DFT results

Ga4PAs2Sb (P-42m) by GFN1-xTB (tight binding) => elastic tensor component C44 34.63 GPa, Poisson's ratio (Voigt–Reuss–Hill average) 0.297, empirical-model Hv 4.217 GPa, vL (polycrystal) 4.463 km s⁻¹, polycrystalline transverse sound velocity 2.396 km s⁻¹, Debye temperature from elastic constants 273.1 K
Ta2AgAl (I4/mmm) by SevenNet-l3i5 (machine-learned potential) => elastic tensor component C44 68.68 GPa, Poisson's ratio (Voigt–Reuss–Hill average) 0.395
YScPdCu (F-43m) by DFT (PBEsol) => elastic tensor component C44 27.85 GPa, directionally averaged bare plasma frequency 5.393 eV, ρ0λ averaged over transport directions 9.154 10⁻¹⁶ Ω m², Poisson's ratio (Voigt–Reuss–Hill average) 0.366, vL (polycrystal) 4.519 km s⁻¹, polycrystalline transverse sound velocity 2.077 km s⁻¹
Rb2MgCdAs2 (P-4m2) by PET-OMAD-S (machine-learned potential) => elastic tensor component C44 11.67 GPa, Poisson's ratio (Voigt–Reuss–Hill average) 0.234, vL (polycrystal) 3.202 km s⁻¹, polycrystalline transverse sound velocity 1.887 km s⁻¹, Debye temperature from elastic constants 204.5 K
Pd2AgS3 (P-3m1) by MACE-MPA-0 (machine-learned potential) => elastic tensor component C44 0.99 GPa, Poisson's ratio (Voigt–Reuss–Hill average) 0.434, vL (polycrystal) 3.260 km s⁻¹, polycrystalline transverse sound velocity 1.109 km s⁻¹, Debye temperature from elastic constants 140.5 K
Ca6SnSe2S6 (Fm-3m) by HISS+SOC => elastic tensor component C44 29.34 GPa, Poisson's ratio (Voigt–Reuss–Hill average) 0.229, vL (polycrystal) 5.601 km s⁻¹, polycrystalline transverse sound velocity 3.321 km s⁻¹, Debye temperature from elastic constants 373.6 K
Mo2RuAg (P4mm) by PET-OMAD-S (machine-learned potential) => elastic tensor component C44 7.71 GPa, Poisson's ratio (Voigt–Reuss–Hill average) 0.449
Cu2PS4 (I-42m) by SevenNet-l3i5 (machine-learned potential) => elastic tensor component C44 22.33 GPa, Poisson's ratio (Voigt–Reuss–Hill average) 0.355, vL (polycrystal) 4.106 km s⁻¹, polycrystalline transverse sound velocity 1.945 km s⁻¹, Debye temperature from elastic constants 241.0 K
Mg2AuZn3 (R-3m) by MACE-MPA-0 (machine-learned potential) => elastic tensor component C44 35.61 GPa, Poisson's ratio (Voigt–Reuss–Hill average) 0.293, vL (polycrystal) 4.079 km s⁻¹, polycrystalline transverse sound velocity 2.205 km s⁻¹, Debye temperature from elastic constants 284.5 K
GaAl5NAs5 (P3m1) by GFN1-xTB (tight binding) (remark: doubtful: the cell is unstable against strain in DFT) => elastic tensor component C44 20.43 GPa, Poisson's ratio (Voigt–Reuss–Hill average) 0.343, empirical-model Hv 3.655 GPa, vL (polycrystal) 5.003 km s⁻¹, polycrystalline transverse sound velocity 2.448 km s⁻¹, Debye temperature from elastic constants 300.0 K
Ag2CuGeTe4 (I-42m) by PET-OMat-S (machine-learned potential) => elastic tensor component C44 19.30 GPa, Poisson's ratio (Voigt–Reuss–Hill average) 0.369, vL (polycrystal) 3.205 km s⁻¹, polycrystalline transverse sound velocity 1.458 km s⁻¹, Debye temperature from elastic constants 157.4 K
ordered CdS0.8Te0.2 (R3m) by DFT-LDA => elastic tensor component C44 12.16 GPa, Poisson's ratio (Voigt–Reuss–Hill average) 0.386, vL (polycrystal) 3.973 km s⁻¹, polycrystalline transverse sound velocity 1.713 km s⁻¹, Debye temperature from elastic constants 195.1 K
Cd2HgS2Te (I-4m2) by Stillinger-Weber (force field) => elastic tensor component C44 31.58 GPa, Poisson's ratio (Voigt–Reuss–Hill average) 0.299, vL (polycrystal) 3.789 km s⁻¹, polycrystalline transverse sound velocity 2.029 km s⁻¹, Debye temperature from elastic constants 223.0 K
PdSn2 (Fm-3m) by DFT-LDA => elastic tensor component C44 21.37 GPa, Poisson's ratio (Voigt–Reuss–Hill average) 0.393, vL (polycrystal) 3.876 km s⁻¹, polycrystalline transverse sound velocity 1.628 km s⁻¹, Debye temperature from elastic constants 196.5 K [expt.: PdSn2 (tetragonal, I41/acd): Debye temperature = 172.2 K (calorimetric, low-temperature heat capacity)]
SnZnTe2 (P3m1) by DFT-LDA => elastic tensor component C44 7.49 GPa, Poisson's ratio (Voigt–Reuss–Hill average) 0.306
NaAlSe2 (I-42d) by DFT (PBEsol) => elastic tensor component C44 17.03 GPa
ordered AlAs0.25Sb0.75 (I-42m) by PET-OMAD-S (machine-learned potential) => elastic tensor component C44 39.52 GPa, Poisson's ratio (Voigt–Reuss–Hill average) 0.263, empirical-model Hv 4.628 GPa, vL (polycrystal) 4.795 km s⁻¹, polycrystalline transverse sound velocity 2.718 km s⁻¹, Debye temperature from elastic constants 298.4 K
B2Ga2Al3P7 (R3m) by PET-OMat-S (machine-learned potential) => elastic tensor component C44 49.20 GPa, Poisson's ratio (Voigt–Reuss–Hill average) 0.251, empirical-model Hv 8.254 GPa, vL (polycrystal) 7.421 km s⁻¹, polycrystalline transverse sound velocity 4.278 km s⁻¹, Debye temperature from elastic constants 537.4 K
CaNbP2 (R-3m) by PET-OMAD-S (machine-learned potential) => elastic tensor component C44 83.26 GPa, Poisson's ratio (Voigt–Reuss–Hill average) 0.250, vL (polycrystal) 6.420 km s⁻¹, polycrystalline transverse sound velocity 3.708 km s⁻¹, Debye temperature from elastic constants 460.8 K
Mg3Ir2PtIn3 (P-62m) by SevenNet-l3i5 (machine-learned potential) => elastic tensor component C44 29.00 GPa, Poisson's ratio (Voigt–Reuss–Hill average) 0.369, vL (polycrystal) 3.701 km s⁻¹, polycrystalline transverse sound velocity 1.686 km s⁻¹, Debye temperature from elastic constants 215.9 K
Ca3GaN3 (P4/mmm) by hybrid DFT (HSE06) => elastic tensor component C44 26.64 GPa, Poisson's ratio (Voigt–Reuss–Hill average) 0.277, vL (polycrystal) 6.212 km s⁻¹, polycrystalline transverse sound velocity 3.453 km s⁻¹, Debye temperature from elastic constants 450.2 K
KTlI2 (R3m) by PET-MAD-S 1.6 (machine-learned potential) => elastic tensor component C44 9.83 GPa, Poisson's ratio (Voigt–Reuss–Hill average) 0.313, vL (polycrystal) 2.088 km s⁻¹, polycrystalline transverse sound velocity 1.090 km s⁻¹, Debye temperature from elastic constants 102.5 K
AgCuSb (F-43m) by DFT-LDA => elastic tensor component C44 29.63 GPa, Poisson's ratio (Voigt–Reuss–Hill average) 0.379, vL (polycrystal) 3.999 km s⁻¹, polycrystalline transverse sound velocity 1.763 km s⁻¹, Debye temperature from elastic constants 223.3 K
PtNiCuAl3 (P4mm) by MACE-MPA-0 (machine-learned potential) => elastic tensor component C44 85.15 GPa, Poisson's ratio (Voigt–Reuss–Hill average) 0.379, vL (polycrystal) 5.170 km s⁻¹, polycrystalline transverse sound velocity 2.284 km s⁻¹, Debye temperature from elastic constants 325.0 K
zircon ScVO4 by DFT (r2SCAN) => elastic tensor component C44 32.90 GPa, largest normal-mode wavenumber at the simulation cell's Brillouin-zone center 938.1 cm⁻¹, Poisson's ratio (Voigt–Reuss–Hill average) 0.357, vL (polycrystal) 7.893 km s⁻¹, polycrystalline transverse sound velocity 3.724 km s⁻¹, Debye temperature from elastic constants 547.9 K
Zn8S3SeTe4 (P3m1) by PET-OMat-S (machine-learned potential) => elastic tensor component C44 17.19 GPa, Poisson's ratio (Voigt–Reuss–Hill average) 0.311, vL (polycrystal) 3.970 km s⁻¹, polycrystalline transverse sound velocity 2.078 km s⁻¹, Debye temperature from elastic constants 235.8 K
BaMg2P2 (I4/mmm) by PET-OMAD-S (machine-learned potential) => elastic tensor component C44 15.26 GPa, Poisson's ratio (Voigt–Reuss–Hill average) 0.244, vL (polycrystal) 4.864 km s⁻¹, polycrystalline transverse sound velocity 2.830 km s⁻¹, Debye temperature from elastic constants 326.7 K
Y2SSe2 (R-3m) by PET-OMAD-S+D3(BJ) (machine-learned potential) => elastic tensor component C44 19.39 GPa, Poisson's ratio (Voigt–Reuss–Hill average) 0.259
ordered Mg0.8Zn0.2Se (R3m) by PET-MAD-S 1.6 (machine-learned potential) => elastic tensor component C44 15.72 GPa, Poisson's ratio (Voigt–Reuss–Hill average) 0.328, vL (polycrystal) 4.532 km s⁻¹, polycrystalline transverse sound velocity 2.295 km s⁻¹, Debye temperature from elastic constants 259.8 K
CdZn2Se2Te (P3m1) by PET-OMat-S (machine-learned potential) => elastic tensor component C44 18.57 GPa, Poisson's ratio (Voigt–Reuss–Hill average) 0.305, vL (polycrystal) 3.675 km s⁻¹, polycrystalline transverse sound velocity 1.945 km s⁻¹, Debye temperature from elastic constants 214.1 K
SbInTe2 (R-3m) by DFT (PBEsol) => elastic tensor component C44 42.87 GPa, Poisson's ratio (Voigt–Reuss–Hill average) 0.264, vL (polycrystal) 3.270 km s⁻¹, polycrystalline transverse sound velocity 1.853 km s⁻¹, Debye temperature from elastic constants 195.7 K
Ga4Al3As3Sb4 (R3m) by PET-OMAD-S (machine-learned potential) => elastic tensor component C44 27.37 GPa, Poisson's ratio (Voigt–Reuss–Hill average) 0.266, empirical-model Hv 4.569 GPa, vL (polycrystal) 4.420 km s⁻¹, polycrystalline transverse sound velocity 2.498 km s⁻¹, Debye temperature from elastic constants 278.4 K